Task: estimate the DFT-PBEsol result for BiFePbBaO₆ (F-43m, No. 216) (ferromagnetic (001) planes stacked antiferromagnetically).
Answer: volume 14 Å³ per atom

Q: What does DFT-PBEsol give for NbLi₂Se₂ (P-4m2, No. 115) ((001) plane strained biaxially by +2.4%)?
A: The volume is 21 Å³ per atom.

Task: estimate the PET-OMat-S (machine-learned potential) result for perovskite rubidium manganese trifluoride (Pm-3m, No. 221).
Answer: volume 16 Å³ per atom

Task: estimate the DFT-PBE result for PbAuYMg (F-43m, No. 216).
Answer: volume 24 Å³ per atom

Task: estimate the DFT-PBEsol result for Al₂Ti₅C₃ (R-3m, No. 166) ((0001) plane strained biaxially by +1.5%).
Answer: volume 13 Å³ per atom

Measurements on MgH2 (P42/mnm) find a volume of 10.27 Å³/atom (diffraction).
Q: What does DFT (LDA) give for MgH₂ (magnesium dihydride) (Imma, No. 74) (initial space group C2/m)?
A: The volume is 16 Å³ per atom.

Q: What does MACE-MPA-0+D3(BJ) (machine-learned potential) give for ordered GaTe₀.₅Se₀.₅ (R3m, No. 160)?
A: The volume is 27 Å³ per atom.

Experiment gives SrSnO3 (Pnma) a volume of 13.13 Å³/atom (diffraction).
Q: What does PET-MAD-S 1.6+D3(BJ) (machine-learned potential) give for cubic strontium tin oxide?
A: The volume is 13 Å³ per atom.